Calculated properties

Q: What does r²SCANh give for KSH (P21/m)?
A: The average volume per atom is 23.1 Å³ per atom.

Task: estimate the r²SCAN+U+rVV10 result for FeAgCl6 (P2/m).
Answer: average volume per atom 23.7 Å³ per atom

Q: What does r²SCAN+rVV10 give for LiV2O2F (I4/mmm)?
A: The average volume per atom is 9.4 Å³ per atom.

Task: estimate the DFT-r2SCAN result for PtYGe (Amm2).
Answer: average volume per atom 20.8 Å³ per atom

Q: What does r²SCAN+rVV10 give for CrMn2Cl7 (R-3m)?
A: The average volume per atom is 23.5 Å³ per atom.

Task: estimate the DFT-PBE result for BeZnS2 (I-42d).
Answer: average volume per atom 17.1 Å³ per atom

Q: What does DFT-r2SCAN give for NaSi2O5H (Cc)?
A: The average volume per atom is 13.1 Å³ per atom.

When V2CsO5 (P21/c) is measured, the volume is 16.89 Å³/atom (diffraction).
Q: What does r²SCAN+U give for V2CsO5 (P4/n)?
A: The average volume per atom is 20.4 Å³ per atom.

Q: What does DFT-r2SCAN give for Re3BC (P6_3mc)?
A: The average volume per atom is 11.1 Å³ per atom.

Q: What does DFT-r2SCAN give for Ta2CAs (P6_3/mmc)?
A: The average volume per atom is 14.1 Å³ per atom.

Task: estimate the DFT-r2SCAN result for Bi2MnK2 (Ibam).
Answer: average volume per atom 38.9 Å³ per atom

Q: What does DFT-r2SCAN give for ordered Cs0.5Rb1.5O (P-4m2)?
A: The average volume per atom is 27.0 Å³ per atom.

Q: What does r²SCAN+rVV10 give for CoLi2Cl4 (Cmmm)?
A: The average volume per atom is 18.5 Å³ per atom.

Q: What does DFT-PBE give for RuAgF6 (P4_2/mcm)?
A: The average volume per atom is 15.0 Å³ per atom.

Q: What does r²SCAN+rVV10 give for CrN3H6 (P6_3/m)?
A: The average volume per atom is 8.6 Å³ per atom.

Q: What does r²SCAN+U give for Ti3Rb4F12 (I4/mmm)?
A: The average volume per atom is 16.0 Å³ per atom.